Crystal & Symmetry & Case & Theory & Remark & Result & experiment \\
\hline
Pb$_2$KCsO$_3$ & C2, monoclinic & - & DFT (PBEsol) & - & volume 24.1 Å^3/atom & - \\
PbSnGe$_3$Si$_3$ & Pm, monoclinic & +0.8% biaxial strain in the (001) plane & SevenNet-0 (machine-learned potential) & - & volume 26.2 Å^3/atom & - \\
In$_2$Ni & I4/mcm, tetragonal & - & sX-LDA & doubtful & electronic density of states near the Fermi level (within about 0.2 eV) 0.418 states/eV per atom & - \\
Ga$_2$Te$_3$ & I4$_1$md, tetragonal & +0.75% biaxial strain in the (001) plane & DFT (PBEsol) & doubtful & static dielectric constant ε$_0$ 10.8 & - \\
NbHf$_3$S$_8$ & P$\bar{3}$m1, trigonal & - & r²SCAN+rVV10 & - & calculated band-gap energy 0.00 eV & - \\
AuCo$_4$Sc & F$\bar{4}$3m, cubic & - & DFT-LDA & doubtful & electronic density of states near the Fermi level (within about 0.2 eV) 1.500 states/eV per atom & - \\
NiPdMg$_2$ & P4/mmm, tetragonal & - & r2SCAN meta-GGA & doubtful & mean magnitude of the group velocity on the Fermi surface 5.813 10⁵ m/s & - \\
M-YTaO4 & C2/c & +3% uniaxial strain along [100], other dimensions held & PBE0 & - & calculated band-gap energy 6.59 eV & unstrained YTaO4 (C2/c): band gap = 5.0 eV (transmittance) \\